First-principles data

crystal & space group & case & functional & remark & result & experimental value \\
\hline
1T-PdSe2 & P-3m1 & at 15 GPa & rev-vdW-DF2 & without LO-TO splitting & highest-frequency Γ mode without LO–TO splitting 252 cm^-1 & PdSe2 (orthorhombic puckered pentagonal layered, Pbca) at ambient pressure: highest zone-centre phonon = 271.5 cm⁻¹ (300 K, Raman) \\
Cd5MgS4Se2 & Pmm2 & - & SCAN & doubtful: it includes the strain energy of another functional's geometry & E_f -0.9 eV atom⁻¹ & - \\
GeO2 & C2 & - & HSE06 & - & calculated energy gap 5.6 eV & GeO2 (rutile, P42/mnm): band gap = 4.6 eV \\
MnAl & Pm-3m & - & M06-SX & - & total magnetic moment per atom 1.8 μ_B/atom & - \\
CaFeOS & Cmc2_1 & - & r²SCAN+rVV10 & - & E_f -1.9 eV atom⁻¹ & - \\
PbCd3Se3Te & Pmm2 & (010)-plane biaxial strain: -3% & HSE06 & - & calculated energy gap 1.9 eV & - \\
Ba3BeN2Se & P4/mmm & - & mBEEF & - & conduction-band effective mass 0.46 m_e & - \\
YPd3Ga4 & P4/mmm & - & r²SCAN+SOC & - & E_f -0.6 eV atom⁻¹ & - \\
Sr2CaMgO4 & Cmmm & - & r²SCAN & - & m_h* (harmonic average over directions) 1.064 m_e; largest normal-mode wavenumber at the simulation cell's Brillouin-zone center 527.9 cm^-1 & - \\
Cu2GeSe3 & P31m & - & LDA & - & E_f -0.2 eV atom⁻¹ & Cu2GeSe3 (Cc): formation enthalpy = -173.9 kJ/mol (powder, 298 K, EMF with a solid Cu+ electrolyte) \\
YHgGa2Al & F222 & - & r²SCAN & - & DOS within ~0.4 eV of E_F 0.346 states/eV per atom; largest normal-mode wavenumber at the simulation cell's Brillouin-zone center 286.3 cm^-1 & - \\
BaCaAuAg & Amm2 & - & HSE06 & doubtful: it includes the strain energy of another functional's geometry & E_f -0.5 eV atom⁻¹ & - \\
CsRbZn2P2 & P-3m1 & - & PET-OMat-S (machine-learned potential) & - & softest optical mode frequency at q = 0 (negative if unstable) 39.12 cm^-1; average lattice thermal conductivity at 300 K 2.248 W/m·K; 300 K lattice thermal conductivity (LTC) transverse to the c axis 2.961 W/m·K; lattice thermal conductivity in the c direction at 300 K 0.823 W/m·K; orientation-averaged phonon thermal conductivity at 300 K for isotopically pure material 2.309 W/m·K & - \\
SbBr3 & P-1 & at 2 GPa & r²SCAN+D3(BJ) & without LO-TO splitting & highest-frequency Γ mode without LO–TO splitting 220 cm^-1 & - \\
ScSnTe3 & P-31m & - & r²SCAN+D3(BJ) & without LO-TO splitting & highest-frequency Γ mode without LO–TO splitting 235 cm^-1 & - \\
chalcopyrite CuAlS2 & - & (110)-plane biaxial strain: +1.5% & r²SCAN & without LO-TO splitting & highest-frequency Γ mode without LO–TO splitting 432 cm^-1 & unstrained CuAlS2 (I-42d): highest zone-centre phonon = 446 cm⁻¹ (single crystal, 300 K, Raman scattering) \\
SrClBr & R-3m & (11-20)-plane biaxial strain: -1% & r²SCAN & - & c 25.05 Å; ρ 3.630 g cm⁻³; avg. NN distance r_NN 3.012 Å; minimum first-shell coordination distance d_min of Cl 2.957 Å; longest center-to-vertex distance in the Cl coordination polyhedron 3.096 Å; out-of-plane strain ε_⊥ for the (11-20) orientation 1.047 % & - \\
LaMo2Si2C & P4/mmm & - & r²SCAN+SOC & - & V/N 16 Å^3/atom & - \\
LaMnFeSi2 & I-4m2 & - & HSE06 & - & total magnetic moment per atom 1.4 μ_B/atom & - \\
ordered Hf0.5Ti0.5Mn2 & F-43m & - & PBEsol & - & DOS within ~0.2 eV of E_F 1.127 states/eV per atom; spin polarisation in the vicinity of the Fermi level 27.10 %; G_VRH 63.64 GPa; Hill Young's modulus E_H 173.9 GPa; elastic stiffness c11 290.3 GPa; elastic stiffness c12 180.8 GPa & - \\
W2IrRu & Cmmm & - & r²SCAN & - & E_f -0.1 eV atom⁻¹ & - \\
Ba2CdSeO6 & Fm-3m & - & SCAN & - & V/N 14 Å^3/atom & - \\
Mg2CdSn2Te5 & R3m & - & r²SCAN & - & V/N 38 Å^3/atom & - \\
Cd3In2GaP3Se3 & Cm & - & PET-OMAD-S (machine-learned potential) & - & V/N 26 Å^3/atom & - \\
YLaPdCu & F-43m & - & r²SCAN & - & ρ 7.199 g cm⁻³; avg. NN distance r_NN 3.100 Å; lattice parameter a 7.160 Å; average distance from the La site to its 8 nearest neighbors 3.100 Å & - \\
Cd4HgSSe4 & R3m & (0001)-plane biaxial strain: -0.8% & Stillinger-Weber (force field) & - & softest optical mode frequency at q = 0 (negative if unstable) 36.71 cm^-1 & - \\
Ti3Al & I4/mmm & lattice parameters set to Ti3In values & r²SCAN+D3(BJ)-ATM & - & DOS within ~0.2 eV of E_F 0.988 states/eV per atom; average band velocity magnitude at E_F 2.214 10⁵ m/s & - \\
Au2SnBi2 & P2_1/m & - & optB88-vdW & - & DOS within ~0.4 eV of E_F 0.429 states/eV per atom & - \\
VCu3 & Fm-3m & - & MACE-MPA-0 (machine-learned potential) & - & E_f 0.2 eV atom⁻¹ & - \\
Cs3Tl2InO6 & C2/m & - & r²SCAN & - & static relative permittivity 15 & - \\
RbTaSCl4 & C2 & - & r²SCAN+D3(BJ)+SOC & - & V/N 27 Å^3/atom & - \\
In2Al3As4Sb & R3m & - & HSE06 & - & calculated energy gap 1.1 eV & - \\